At the HSE06@PBE level, indium gallium aluminum oxide (InGa<sub>2</sub>AlO<sub>6</sub>) (space group R3) (ε_[1-100] = -2.25%, uniaxial) shows a calculated smallest direct gap of 4.819 eV. According to HSE06@PBE, GeSiO<sub>4</sub> (space group P6<sub>3</sub>mc) has a calculated smallest direct gap of 5.946 eV. At the revPBE level, Pb<sub>2</sub>SeTe (space group R-3m) (+2% biaxial (0001) strain at constant perpendicular cell length) shows a calculated smallest direct gap of 0.662 eV. Measurements on unstrained PbSe0.5Te0.5 (alloy, Fm-3m) find a band gap of 0.3 eV (300 K, optical gap). At the PBE level, GeSiN2O (space group Cm) (-2.4% biaxial strain in the (100) plane, other dimensions held) shows a calculated smallest direct gap of 3.681 eV.